Computed values

| Formula | Space group | Case | Functional | Remark | ω_max(Γ) [cm^-1] | observed |
|---|---|---|---|---|---|---|
| MgSiNi3 | Pm-3m, #221 | - | DFT (LDA) | without LO-TO splitting | 566 | - |
| antifluorite Li2S | Fm-3m | +3% biaxial strain in the (110) plane, other dimensions held | DFT-PBEsol | without LO-TO splitting | 368 | unstrained Li2S (Fm-3m): highest zone-centre phonon = 373 cm⁻¹ (powder, Raman spectroscopy) |
| AgMgPdSn | F-43m, #216 | - | DFT-PBEsol | without LO-TO splitting | 223 | - |
| hcp Mg | P63/mmc | +1.5% biaxial strain in the (0001) plane, other dimensions held | DFT-PBE | without LO-TO splitting | 239 | unstrained Mg (hcp, P63/mmc): highest zone-centre phonon = 7.23 THz, or 241 cm⁻¹ (290 K, Γ3+ mode, from force-constant fit to measured phonon data) |
| KLiTe | P4/nmm, #129 | - | DFT (LDA) | without LO-TO splitting | 347 | - |
| rock-salt rubidium bromide | Fm-3m, #225 | at p = 4.5 GPa | DFT-PBEsol | without LO-TO splitting | 130 | RbBr (Fm-3m): highest zone-centre phonon = 88 cm⁻¹ (film, far-infrared transmission) |
| TiSiC2 | P3m1 | +1% uniaxial strain along [0001] | DFT-PBEsol | without LO-TO splitting | 719 | - |
| Zr2Ag | I4/mmm | -0.75% biaxial strain in the (001) plane | PET-OMat-S (machine-learned potential) | without LO-TO splitting | 187 | - |
| AgAl5 | P2/m, #10 | - | DFT-PBEsol | without LO-TO splitting | 332 | - |
| AuAg2In | P3m1, #156 | - | DFT-PBEsol | without LO-TO splitting | 171 | - |
| Al3P2As | P3m1, #156 | - | PET-OMat-S (machine-learned potential) | without LO-TO splitting | 427 | - |
| VMn | Pm-3m | - | DFT-PBE | without LO-TO splitting | 251 | - |